According to PET-MAD-S 1.6 (machine-learned potential), intermetallic NbMo5 (space group P4/mmm, tetragonal) has a Voigt–Reuss–Hill shear modulus of 89.75 GPa, a Young's modulus (Voigt–Reuss–Hill average) of 228.6 GPa, a C11 of 306.2 GPa, a C12 of 100.7 GPa, a C13 of 98.97 GPa and a C33 of 305.6 GPa. According to r2SCAN+SOC, Sr2IrGa (space group R3m) has an enthalpy of formation of -0.49 eV per atom. According to HSE06+D3(BJ), the niobium rhenium sulfide Nb3ReS8 (space group R3m, rhombohedral) has a volume per atom of 17.4 Å3/atom. When HgS (F-43m) is measured, the volume is 25.05 Å³/atom (diffraction). At the r²SCAN level, zinc-blende HgS shows a volume per atom of 26.2 Å3/atom. At the AK13 level, SrTlO6I (space group P312) shows a relative permittivity εr (electronic contribution, averaged over directions) of 3.326 and a directionally averaged long-wavelength refractive index of 1.824. According to PBEsol, GeSn4C (space group Cm, monoclinic) has a lowest zone-center optical phonon frequency (negative if imaginary) of 30.19 cm⁻¹. According to vdW-DF-C09, intermetallic CdNbIr2 (space group P4/mmm, tetragonal) has a N(E) within ~0.2 eV of EF of 0.694 states/eV per atom and a ⟨vF⟩ of 5.435 10⁵ m/s. At the HSE06 level, Pb3ZnSeTe3 (space group Amm2, orthorhombic) shows a computed E_gap of 1.18 eV. At the PBEsol level, intermetallic Pd2LiCd5 (space group Cmmm, orthorhombic) shows a N(E) within ~0.2 eV of EF of 0.329 states/eV per atom. At the r²SCAN level, Ti3Au2NiInAl2 (space group Amm2) shows a density ρ of 8.691 g/cc, a mean NN distance of 2.582 Å, a length of lattice vector a of 3.171 Å, a b lattice parameter of 12.69 Å, a c of 7.264 Å and an average Au-site bond length (11 nearest neighbors) of 2.841 Å. According to r²SCAN, Al4P2AsSb (space group I-4, tetragonal) has a C13 of 56.61 GPa, a C33 of 116.6 GPa, a C44 of 57.62 GPa, a Hill-averaged Poisson ratio of 0.257, a theoretical Vickers hardness (Hv, empirical model) of 6.735 GPa and a longitudinal wave speed cL in a polycrystal of 6.427 km/s. According to HSE06, HfTiSe3S (space group C2, monoclinic) has a computed E_gap of 0.69 eV.